Simulation summary

Within N12-SX, trigonal AcAs₂Li₃ (P-3m1) is found to have a calculated band gap of 0.94 eV.

Ti5C3P2 (R-3m) was studied in hybrid DFT (HSE06), where its calculated band gap equals 0.00 eV.

Nb6AgHg3 (Amm2) was studied in vdW-DF2, where its calculated band gap equals 0.00 eV.

Within hybrid DFT (HSE06), monoclinic BiScSe₃ (P2₁/m) is found to have a calculated band gap of 1.56 eV.

When unstrained Sb2SeTe2 (R-3m) is measured, the band gap is 0.34 eV (296 K, optical transmission). Within rev-vdW-DF2, tetradymite-type Sb₂SeTe₂ (R-3m) (+5.4% shear strain between [1-100] and [0001]) is found to have a calculated band gap of 0.00 eV.

monoclinic InNbO₄ (P2/c) (-2% biaxial strain in the (001) plane) was studied in AM05, where its calculated band gap equals 3.24 eV.

Within DFT (r2SCAN), RuPt2NiAl4 (Cmmm) (-2% biaxial strain in the (010) plane) is found to have a calculated band gap of 0.00 eV.

orthorhombic Se₈VW₃ (Pmm2) (-1.5% biaxial strain in the (010) plane) was studied in rev-vdW-DF2, where its calculated band gap equals 0.00 eV.

tetragonal CFe₂SnW (P4/mmm) (-1% biaxial strain in the (001) plane) was studied in hybrid DFT (HSE06), where its calculated band gap equals 0.00 eV.

Within HSE12, triclinic C₄H₁₆B₅NO₁₁ (P1) (+1.5% biaxial strain in the (001) plane) is found to have a calculated band gap of 7.68 eV.

orthorhombic Ru₃ScZr₂ (Immm) was studied in DFT-PBEsol, where its calculated band gap equals 0.00 eV.

monoclinic Al₇Cu₄NiRh₂ (C2/m) was studied in SOGGA, where its calculated band gap equals 0.00 eV.

Within DFT (r2SCAN), orthorhombic Mg₃ScTe₄ (Cmmm) is found to have a calculated band gap of 0.00 eV.

chloranil (C₆Cl₄O₂) (+0.75% biaxial strain in the (001) plane) was studied in HSE06+D3, where its calculated band gap equals 2.59 eV.

Within AM05, rhombohedral Al₄Fe₂Mn (R-3m) (at 20 GPa) (remark: doubtful) is found to have a calculated band gap of 0.00 eV.

Within hybrid DFT (HSE06), tetragonal Cu₁₂FeIn₃ (P4/mmm) (+4.5% uniaxial strain along [100]) is found to have a calculated band gap of 0.00 eV.